Compound; Symmetry; Functional; Mean atomic volume [Å³ per atom]; expt.
cubic CoRhPdZn intermetallic; F-43m, no. 216; r2SCAN; 13.5; -
monoclinic Cs7KPdP (cesium potassium palladium phosphide); Pm, no. 6; r2SCAN; 85.7; -
trigonal Cs2Co2O5 (cesium cobalt oxide); P-3c1, no. 165; r2SCAN; 23.6; -
Ti4NiBe; Cmmm; r²SCAN+rVV10; 14.4; -
orthorhombic CoTcO4 (cobalt technetium oxide); Cmmm, no. 65; r²SCAN+U+rVV10; 9.9; -
rhombohedral MnSn3Se4 (manganese tin selenide); R3, no. 146; r2SCAN; 27.2; -
tetragonal bismuth oxysulfide; I4/mmm, no. 139; HSE06+D3; 16.8; -
cubic perovskite CsCdF3; Pm-3m; r²SCAN0; 17.7; -
tetragonal aluminium vanadate; I-4, no. 82; r2SCAN; 20.4; -
V2SiC; P63/mmc; r2SCAN; 11.2; -
orthorhombic Eu2SiN3H; Immm, no. 71; HSE06; 11.2; -
tetragonal GdSc2GaAl intermetallic; P4_2nm, no. 102; r2SCAN; 22.4; -
tetragonal CsClF2; I4/mcm, no. 140; r²SCAN+rVV10; 22.3; -
tetragonal LuSc2Pt4In intermetallic; P4/mmm, no. 123; r2SCAN; 18.2; -
rocksalt gadolinium antimonide; -; r2SCAN; 30.8; volume = 30.04 Å³/atom (diffraction)
BaNi3P3; Pm-3n; r2SCAN; 17.3; -